WC run on Al2BiScO6 (No. 146) finished: calculated E_gap = 2.90 eV
PBEsol run on GaBNSb (No. 160), (11-20)-oriented surface, 3.5 Å thick layer finished: EA = 3.52 eV
PBE run on zinc-blende InSb finished: average volume per atom = 36.6 Å³/atom; vs measured: volume 33.98 Å³/atom (diffraction)
r2SCAN run on VNb4Ta3N8 (No. 8) finished: DOS within ~0.4 eV of EF = 0.094 states/eV per atom
r2SCAN run on WHfN2 (No. 143), neutral V_W (site 3 of 3), relative to the pure elements, supercell of 36 atoms (remark: doubtful: it includes the strain energy of another functional's geometry) finished: E_form = 1.56 eV
r2SCAN run on Hf4CN2 (I4/mmm), (100) surface, 6.7 Å film finished: calculated E_gap = 0.00 eV
SevenNet-l3i5 (machine-learned potential) run on Ni2Pd3PtSi3 (No. 38), (010)-oriented surface, 15.8 Å thick layer finished: specific surface energy = 1.55 J/m2
PBE0@PBE run on orthorhombic GeS (No. 62), freestanding sheet, 2-layer slab finished: calculated E_gap = 2.76 eV; vs measured: GeS (Pnma): band gap 1.6 eV (nanostructure, 60 layers, absorption edge)